1. Zn3Pb5O8 [P4mm], Sb substituting for Pb (site 1 of 5), 1 in 10: PBE+D3(BJ) length of lattice vector a 4.018 Å, unit-cell parameter c 18.10 Å, avg. dopant–NN distance (4 neighbors) 2.116 Å, ΔV/V (per-atom volumes) 0.093 %
2. trigonal yttrium scandium indium nitride (YScInN3) [P-3m1, No. 164], O_N (next to 3 In and 3 Sc), 1 in 18: PBEsol length of lattice vector a 3.313 Å, unit-cell parameter c 15.97 Å, avg. dopant–NN distance (6 neighbors) 2.368 Å, ΔV/V (per-atom volumes) -0.114 %
3. Mn2SbBi [P-6m2]: PBE length of lattice vector a 4.192 Å, unit-cell parameter c 5.697 Å, ρ 8.437 g/cc, average nearest-neighbor distance 2.780 Å, minimum atomic pair distance r_min 2.751 Å
4. orthorhombic Ga3AsSb2 [Cmc2_1, No. 36]: PBEsol length of lattice vector a 4.209 Å, cell length b 21.79 Å, unit-cell parameter c 6.924 Å, ρ 5.519 g/cc, average nearest-neighbor distance 2.519 Å, average distance from Sb to its 4 nearest neighbors 2.634 Å
5. orthorhombic intermetallic TaW2 [Fmmm, No. 69]: PBE length of lattice vector a 3.213 Å, cell length b 4.579 Å, unit-cell parameter c 13.62 Å, ρ 18.18 g/cc, average nearest-neighbor distance 2.751 Å, minimum atomic pair distance r_min 2.729 Å
6. TiNiSi4 [P4/mmm], Pt substituting for Ni, 1 in 4: r2SCAN length of lattice vector a 3.570 Å, unit-cell parameter c 7.024 Å, avg. dopant–NN distance (8 neighbors) 2.460 Å, ΔV/V (per-atom volumes) 2.445 %
7. BaCu2As2 [I4/mmm]: PBEsol length of lattice vector a 4.177 Å, unit-cell parameter c 11.52 Å [measured: a = 4.446, c = 10.07 Å]
8. monoclinic In2Al3Sb2As3 [Cm, No. 8], Sn_Sb (next to 1 Al and 3 In), 1 in 6: r2SCAN length of lattice vector a 7.347 Å, cell length b 4.246 Å, unit-cell parameter c 17.79 Å, avg. dopant–NN distance (4 neighbors) 2.702 Å, ΔV/V (per-atom volumes) -0.267 %
9. rhombohedral ZnGeCSe [R3m, No. 160], Br_Se, 1 in 7: PBE length of lattice vector a 3.525 Å, unit-cell parameter c 19.18 Å, avg. dopant–NN distance (4 neighbors) 2.597 Å, ΔV/V (per-atom volumes) 1.551 %
10. NiAs-type magnesium monosulfide, Ag_Mg, 1 in 18: PBEsol length of lattice vector a 3.632 Å, unit-cell parameter c 6.126 Å, avg. dopant–NN distance (6 neighbors) 2.643 Å, ΔV/V (per-atom volumes) 0.282 %
11. monoclinic nickel cadmium sulfide (Ni3Cd3S4) [Pm, No. 6], P_S (next to 1 Ni), 12.5% P: PBEsol length of lattice vector a 6.965 Å, cell length b 3.931 Å, unit-cell parameter c 7.427 Å, average distance from the impurity site to its closest neighbour 2.103 Å, ΔV/V (per-atom volumes) 0.353 %
12. cubic lanthanum iron phosphide (LaFe4P12) [Im-3, No. 204], S_P, 1 in 24: PBE length of lattice vector a 7.828 Å, avg. dopant–NN distance (4 neighbors) 2.329 Å, ΔV/V (per-atom volumes) 0.044 %
13. Ga3AlO6 [Cm], Si substituting for Ga (site 3 of 3), 1 in 9: PBEsol length of lattice vector a 12.20 Å, cell length b 3.000 Å, unit-cell parameter c 5.791 Å, avg. dopant–NN distance (4 neighbors) 1.663 Å, ΔV/V (per-atom volumes) 0.621 %
14. Sc3InGa2N6 [Cm], C substituting for N (next to 1 Ga and 5 Sc), 1 in 12: r2SCAN length of lattice vector a 16.28 Å, cell length b 3.164 Å, unit-cell parameter c 5.468 Å, avg. dopant–NN distance (6 neighbors) 2.239 Å, ΔV/V (per-atom volumes) 1.073 %
15. rhombohedral intermetallic RuNi [R-3m, No. 166]: PBE length of lattice vector a 2.619 Å, unit-cell parameter c 12.62 Å
16. MgMnN2 [I-42d]: PBEsol (remark: doubtful) length of lattice vector a 4.510 Å, unit-cell parameter c 8.653 Å, ρ 4.047 g/cc, average nearest-neighbor distance 1.864 Å, minimum atomic pair distance r_min 1.789 Å
17. trigonal titanium tin selenide (TiSn2Se6) [P-3m1, No. 164], P_Se (site 3 of 3), 1 in 24: r²SCAN+D3(BJ) length of lattice vector a 3.730 Å, unit-cell parameter c 18.56 Å, avg. dopant–NN distance (3 neighbors) 2.602 Å, ΔV/V (per-atom volumes) -0.572 %
18. trigonal indium aluminum antimonide (In2AlSb3) [P3m1, No. 156]: LDA length of lattice vector a 4.469 Å, unit-cell parameter c 10.91 Å, ρ 5.472 g/cc, average nearest-neighbor distance 2.705 Å, minimum atomic pair distance r_min 2.633 Å
19. orthorhombic intermetallic RuCuAl2 [Cmme, No. 67]: PBE length of lattice vector a 5.107 Å, cell length b 8.215 Å, unit-cell parameter c 5.162 Å, ρ 6.704 g/cc, average nearest-neighbor distance 2.560 Å, minimum atomic pair distance r_min 2.553 Å
20. tetragonal ordered Cu2Sb0.75As0.25 [P4mm, No. 99]: PBEsol length of lattice vector a 3.914 Å, unit-cell parameter c 12.00 Å
21. InAlP2 [P1], Pb substituting for Al (site 4 of 4), 1 in 8: PBE length of lattice vector a 4.091 Å, cell length b 9.137 Å, unit-cell parameter c 10.80 Å, avg. dopant–NN distance (4 neighbors) 2.700 Å, ΔV/V (per-atom volumes) 2.905 %
22. TiTaC2 [R-3m]: PBEsol length of lattice vector a 3.098 Å, unit-cell parameter c 15.13 Å, ρ 10.02 g/cc, average nearest-neighbor distance 2.182 Å, minimum atomic pair distance r_min 2.175 Å
23. rock-salt muriate of potash: PBEsol length of lattice vector a 6.223 Å, ρ 2.054 g/cc, average nearest-neighbor distance 3.112 Å, minimum atomic pair distance r_min 3.112 Å [measured: a = 6.28 Å (298 K, x-ray diffraction), density = 1.99 g/cm³ (sylvine, cubic)]
24. TaNb2N3 [P-6m2], Ti substituting for Nb, 1 in 8: PBE length of lattice vector a 2.953 Å, unit-cell parameter c 8.616 Å, avg. dopant–NN distance (6 neighbors) 2.221 Å, ΔV/V (per-atom volumes) -0.855 %
25. Pd3Fe [Pmmn]: PBE length of lattice vector a 4.451 Å, cell length b 5.537 Å, unit-cell parameter c 4.787 Å, ρ 10.56 g/cc, average nearest-neighbor distance 2.730 Å, minimum atomic pair distance r_min 2.730 Å
26. carbon, two-dimensional (2D) nanosheet: PBE length of lattice vector a 2.468 Å, vertical height h between the lowest and highest atoms 0.000 Å
27. cubic intermetallic LuPd3 [Pm-3m, No. 221], Ti_Lu, 25% Ti: PBEsol length of lattice vector a 3.980 Å, avg. dopant–NN distance (12 neighbors) 2.763 Å, ΔV/V (per-atom volumes) -2.839 %
28. trigonal Ge2SbAuTe5 [P3m1, No. 156]: PBE length of lattice vector a 4.248 Å, unit-cell parameter c 16.09 Å, ρ 7.279 g/cc, average nearest-neighbor distance 2.945 Å, minimum atomic pair distance r_min 2.816 Å
29. hexagonal Sr3SeTe2 [P-6m2, No. 187]: r2SCAN length of lattice vector a 4.558 Å, unit-cell parameter c 11.90 Å
30. CaMg2Bi2 [P-3m1]: r2SCAN length of lattice vector a 4.745 Å, unit-cell parameter c 7.702 Å [measured: a = 4.733, c = 7.678 Å (CaAl2Si2 type, trigonal, 300 K, neutron powder diffraction)]
31. trigonal WNbS2Se2 [P3m1, No. 156], P_Se (next to 3 Nb), 1 in 8: PBE+D3(BJ) length of lattice vector a 3.281 Å, unit-cell parameter c 12.27 Å, avg. dopant–NN distance (3 neighbors) 2.465 Å, ΔV/V (per-atom volumes) -0.979 %
32. tetragonal magnesium zinc tin selenide (MgZnSnSe4) [I-4, No. 82], Ga_Mg, 1 in 5: PBEsol length of lattice vector a 5.638 Å, unit-cell parameter c 11.39 Å, avg. dopant–NN distance (4 neighbors) 2.434 Å, ΔV/V (per-atom volumes) -2.244 %